YBiOSe2 in P4/nmm by r²SCAN shifted to the HSE06 gap+SOC -> E_onset (direct absorption, α = 10/μm) 1.17 eV
CaLi3MnN3 in R-3 by DFT (r2SCAN) -> magnetic transition temperature (MFA) 427 K, Θ_CW -424 K, maximum spin wave speed c_max 15 km/s, lowest magnon propagation speed 7.6 km/s
Al3Cr2O12Y3 in Ia-3d, at 300 K by r²SCAN+U -> frequency ω at which the normalized cumulative κ_L reaches 50% 61 1/cm, frequency ω at which the normalized cumulative κ_L reaches 90% 146 1/cm
TiVS4 in C2/m by DFT (r2SCAN) -> spin-wave stiffness 673 meV Å², exchange constant A 2.5 pJ/m
Fe14IrNi in Cmmm, 193Ir Mössbauer effect by DFT (r2SCAN) -> quadrupole splitting (QS) at the Ir site 2.12 mm/s, Ir-site V_zz 13.6 ×10²¹ V/m², quadrupole asymmetry parameter for iridium 0.22
AuLaSb2 in P4/nmm by AM05 -> incompressibility 73 GPa
GeNb2O6 in Cc, substitutional chlorine on the oxygen site, site 4a at 0.06 0.08 0.29 by r²SCAN with HSE06 band edges (remark: further charges may be stable) -> donor ionization energy (+/0) 0.37 eV
CaAuGa2 in Cmcm, 197Au Mössbauer spectrum by DFT (r2SCAN) -> quadrupole splitting (QS) at the Au site -0.91 mm/s, Au-site V_zz -8.34 ×10²¹ V/m², quadrupole asymmetry parameter for gold 0.43
Ag3AuO2 in R-3m by DFT (r2SCAN) -> Au-site V_zz -35.4 ×10²¹ V/m², quadrupole asymmetry parameter for gold 0.00, Au quadrupolar coupling constant C_Q (absolute value) 468 MHz, highest Au NQR frequency 234 MHz
Ba2PdPt4Ge3 in P-4m2 by DFT (r2SCAN) -> Pd-site V_zz -0.27 ×10²¹ V/m²
Rb4Fe2O5 in C2/c by DFT (r2SCAN) -> maximum spin wave speed c_max 28 km/s
MoCoNi2 in I-4m2 by r²SCAN+SOC -> MAE per unit volume -0.69 MJ/m³, anisotropy energy E_ani -0.20 meV per magnetic atom
Dy2O3 in Ia-3 by DFT (r2SCAN) -> area percentage of the strongest Raman peak 67
P6/mmm TaB2(0001) deposited on I4mm Pb2ZrTiO6(100) [perovskite (110)] by r²SCAN+rVV10 with HSE06 band edges (remark: this method failed a lab check: a barrier's change between two metals on one substrate) -> n-type Schottky barrier 0.66 eV
Br6K2Os in C2/m by r²SCAN+rVV10 -> Os quadrupolar coupling constant C_Q (absolute value) 722 MHz, highest Os NQR frequency 361 MHz
MnO8S2 in P-1 by r²SCAN+U+rVV10 -> m*_h (8° off [101]) 3.6 m_0, hole mass 17° off the (010) normal 4.6 m_0, m*_h (9° off [11−1]) 21 m_0
Fe5Rh in P4/mmm by r²SCAN+SOC -> orbital magnetic moment of rhodium with spins along c 0.058 μB, orbital moment of Rh for a-axis magnetisation 0.059 μB
DyVO4 in I41/amd, on the r2SCAN structure by G0W0 from PBE (remark: 4f levels left out) -> calculated energy band gap 4.93 eV [experimental value: band gap 3.65 eV (powder, diffuse reflectance)]
P4/nmm LaCuOS(001) on F-43m ScPtSb(100) by r²SCAN+rVV10 -> interface dipole potential 0.52 eV
LiTiF5 in C2/c, Nb on Ti's site by r²SCAN with HSE06 band edges (remark: further charges may be stable) -> classical hole capture barrier (q = 0) 3.04 eV
AuCa2NRu in P4/mmm, 197Au Mössbauer effect by DFT (r2SCAN) -> quadrupole splitting (QS) at the Au site 1.29 mm/s, Au-site V_zz 12.1 ×10²¹ V/m², quadrupole asymmetry parameter for gold 0.00
InIrRhTi in I-4m2, 193Ir Mössbauer effect by DFT (r2SCAN) -> quadrupole splitting (QS) at the Ir site 1.26 mm/s, Ir-site V_zz 8.17 ×10²¹ V/m², quadrupole asymmetry parameter for iridium 0.00
Cm2AuP2O in C2/m by DFT (r2SCAN) -> Au-site V_zz 56.3 ×10²¹ V/m², quadrupole asymmetry parameter for gold 0.29, Au quadrupolar coupling constant C_Q (absolute value) 744 MHz, highest Au NQR frequency 377 MHz
AgLi4Pu3S8 in R-3m by hybrid DFT (HSE06) -> calculated energy band gap 0.39 eV
Cu2HgSnTe2Se2 in C2 by r²SCAN+rVV10 -> Hg quadrupolar coupling constant C_Q (absolute value) 36.6 MHz, highest Hg NQR frequency 19.3 MHz
orthorhombic Ca2Si, holes by HSE06+SOC -> S (300 K, doping 1e+21 cm⁻³) 21 μV K⁻¹
melt-quenched amorphous Fe66Nb20B14 by DFT (r2SCAN) (remark: a learned potential made the glass; the density missed its lab check) -> modulus of elasticity in tension 130.117 GPa, mean coordination by solid-angle shells 12.255, mean bond length by solid-angle shells 2.593 Å
NiPd6V in P4/mmm by r²SCAN+SOC -> MAE per unit volume 0.33 MJ/m³, anisotropy energy E_ani 0.12 meV per magnetic atom
Ag2EuF2SrTe2 in P4mm by r²SCAN+U -> Θ_CW -4.3 K
Sr3P14 in P21/c by r²SCAN+SOC -> carrier concentration n = p in the undoped material at 900 K 1.8e+15 cm⁻³
Pd8Pt2Bi in C2/m by DFT (r2SCAN) -> Pt-site V_zz -6.36 ×10²¹ V/m², quadrupole asymmetry parameter for platinum 0.19
Ag2CoY8 in Cm by DFT (r2SCAN) -> Co-site V_zz -8.12 ×10²¹ V/m², quadrupole asymmetry parameter for cobalt 0.55, Co quadrupolar coupling constant C_Q (absolute value) 82.5 MHz, highest Co NQR frequency 17.1 MHz, Ag-site V_zz 4.72 ×10²¹ V/m², quadrupole asymmetry parameter for silver 0.26